crystal; space group; case; theory; remark; result; expt.
IrCuAl2; Fm-3m; -; SCAN; -; heat of formation -0.8 eV per atom; -
Co2In3Zr3; P-62m, #189; -; DFT-r2SCAN; -; lowest optical phonon frequency at Γ (imaginary shown as negative) 92.04 1/cm; -
La5Ag; P4/mmm; +3% biaxial strain in the (110) plane; DFT-r2SCAN; -; perpendicular strain ε_⊥ along the (110) normal -3.052 %; -
CuAu-I-type MnPd; -; -; DFT-r2SCAN; -; atomic volume 15 Å^3/atom; volume = 14.84 Å³/atom (diffraction)
BiSc3SeTe5; Cm, #8; +2% biaxial strain in the (100) plane, other dimensions held; r2SCAN+rVV10; without LO-TO splitting; highest-frequency Γ mode without LO–TO splitting 249 1/cm; -
tin sesquioxide (Sn2O3); C2/m, #12; -2% biaxial strain in the (001) plane; r2SCAN+D3(BJ); -; "longest O bond length in the first coordination shell 2.141 angstrom; perpendicular strain ε_⊥ along the (001) normal 0.661 %"; -
ordered PbSnSeTe0.5S0.5; Cm, #8; -0.8% uniaxial strain along [010]; DFT-HSE06; -; "cell parameter a 14.68 angstrom; cell parameter along the b axis 4.296 angstrom; unit-cell parameter c 7.489 angstrom; volumetric mass density 6.914 g/cc; average nearest-neighbor distance 2.913 angstrom; shortest Te–neighbor distance in the first coordination shell 3.039 angstrom"; -
ordered Mg0.5Zn0.5BeS2; P-42m, #111; +2% biaxial strain in the (001) plane, other dimensions held; SevenNet-0 (machine-learned potential); -; lowest optical phonon frequency at Γ (imaginary shown as negative) 112.6 1/cm; -
Ag7Ir; Fm-3m, #225; -1.5% biaxial strain in the (001) plane; DFT-r2SCAN; -; atomic volume 17 Å^3/atom; -
LuInTa2O8; Cm; -; SCAN+rVV10; doubtful: it includes the strain energy of another functional's geometry; heat of formation -3.0 eV per atom; -
ordered Cd0.75Zn0.25Te; Amm2, #38; -; DFT-HSE06; -; "cell parameter a 4.560 angstrom; cell parameter along the b axis 9.136 angstrom; unit-cell parameter c 12.94 angstrom; volumetric mass density 5.624 g/cc; average nearest-neighbor distance 2.755 angstrom; shortest Te–neighbor distance in the first coordination shell 2.692 angstrom"; -
ZrMo2O8; C2/m; -; HSE06+D3(BJ); -; theoretical smallest direct gap 4.750 eV; -
Au9LiNi2; P-3m1, #164; -; DFT-HSE06; without LO-TO splitting; highest-frequency Γ mode without LO–TO splitting 298 1/cm; -
SrMgSi4; P6/mmm; -; DFT-r2SCAN; -; electron-phonon resistivity at 300 K 26 μΩ cm; -
alpha-rubidium telluride; Pnma, #62; -; DFT-HSE06; -; theoretical bandgap 2.5 eV; Rb2Te (phase not stated): band gap = 3.3 eV
O8PdPtRu2; Immm, #71; -; SevenNet-0 (machine-learned potential); -; "VRH shear modulus G 52.80 GPa; Hill Young's modulus E_H 147.4 GPa; largest normal-mode wavenumber at the simulation cell's Brillouin-zone center 639.8 1/cm; VRH Poisson's ratio 0.396; polycrystalline longitudinal sound velocity 6.219 km/s; transverse acoustic velocity v_T in polycrystalline form 2.584 km/s"; -